Computed values

monoclinic MgCd2ZnO4 in Pm, no. 6 was studied in HSE06@PBE, where its computed band gap Eg equals 1.90 eV.
In the lab, MgZnO2 (alloy, P63mc) shows a band gap of 4.5 eV (film). orthorhombic MgZnO2 in Pmc21, no. 26 (under uniaxial strain of -1% in the [100] direction) was studied in PBE0@PBE, where its computed band gap Eg equals 4.63 eV.
Experimentally, GaSb (zincblende, F-43m) has a band gap of 0.7 eV (300 K). tetragonal gallium(III) antimonide (GaSb) in I-4m2, no. 119 was studied in HSE06+D3(BJ), where its computed band gap Eg equals 0.00 eV.
cubic Na4Br3Cl in Pm-3m, no. 221 was studied in r²SCAN, where its computed band gap Eg equals 5.22 eV.
hexagonal Li2SO in P63mc, no. 186 was studied in WC, where its computed band gap Eg equals 0.00 eV.
monoclinic BaPSe3 in P21/c, no. 14 (under uniaxial strain of +1.6% in the [001] direction) was studied in GLLB-SC, where its computed band gap Eg equals 3.72 eV.
rhombohedral GaAlSe3 in R-3c, no. 167 was studied in PBEsol+D3(BJ), where its computed band gap Eg equals 0.00 eV.
orthorhombic TiMoCo2Si2 in Pmc21, no. 26 was studied in DFT-LDA, where its computed band gap Eg equals 0.00 eV.